{"compound": "HgSb2S", "space_group": "R3m", "method": "rev-vdW-DF2", "calculated least direct gap [eV]": 0.43}
{"compound": "V2P", "space_group": "Pnnm", "method": "r2SCAN", "magnetic moment [μB per atom]": 0.0}
{"compound": "ZrCoNi2P", "space_group": "I4/mmm", "method": "r2SCAN+rVV10", "formation energy [eV per atom]": -0.6}
{"compound": "CaRu2O5", "space_group": "P21/c", "method": "r2SCAN", "density [g/cm³]": 6.15, "energy above competing phases [meV/atom]": 56, "cohesive energy [eV/atom]": 5.30, "states at Fermi level [per eV per atom]": 0.25}
{"compound": "FeO", "space_group": "Ama2", "expt.": "FeO (wüstite, Fm-3m): bulk modulus = 150 GPa (298 K, DAC XRD compression)", "method": "r2SCAN+U", "bulk modulus [GPa]": 132}
{"compound": "SrFeN", "space_group": "Cmcm", "method": "r2SCAN", "magnetic moment [μB per atom]": 0.0}
{"compound": "Ge3MoSe6", "space_group": "P2/c", "method": "r2SCAN+rVV10", "largest atomic moment [μB]": 1.47, "magnetisation [T]": 0.00, "size of the spin polarisation at Fermi level [%]": 0.00, "lead of parallel spins over the best other order [meV per magnetic atom]": -170}
{"compound": "BaPbGa2O5", "space_group": "P2", "system": "no spin", "method": "r2SCAN+U", "density [g/cm³]": 6.84}
{"compound": "NaTaWN4", "space_group": "P-1", "method": "r2SCAN", "magnetic moment [μB per atom]": 0.0}
{"compound": "AuI (gold(I) iodide)", "space_group": "P42/ncm", "expt.": "volume = 32.48 Å³/atom (diffraction)", "method": "r2SCANh", "volume [Å³ per atom]": 35}
{"compound": "Sr2ZnCoO4", "space_group": "P63/mmc", "method": "r2SCAN+U", "largest atomic moment [μB]": 2.39, "magnetisation [T]": 0.00, "lead of parallel spins over the best other order [meV per magnetic atom]": -6}
{"compound": "Ca5(BO3)3F", "space_group": "Cm", "method": "r2SCAN", "formation energy [eV per atom]": -3.2}
{"compound": "Hf3WN6", "space_group": "R-3", "system": "no spin", "method": "r2SCAN", "density [g/cm³]": 10.89, "cohesive energy [eV/atom]": 7.05}
{"compound": "defect chalcopyrite zinc gallium selenide", "expt.": "ZnGa2Se4 (defect stannite, I-42m): bulk modulus = 47 GPa (powder, 300 K, high-pressure X-ray diffraction)", "method": "r2SCAN+rVV10", "bulk modulus [GPa]": 48}
{"compound": "Ga5Ge2", "space_group": "Cmce", "method": "r2SCAN", "density [g/cm³]": 5.75, "energy above competing phases [meV/atom]": 52, "cohesive energy [eV/atom]": 3.08, "states at Fermi level [per eV per atom]": 0.19}
{"compound": "LaCu2", "space_group": "I41/amd", "method": "r2SCAN", "magnetic moment [μB per atom]": 0.0}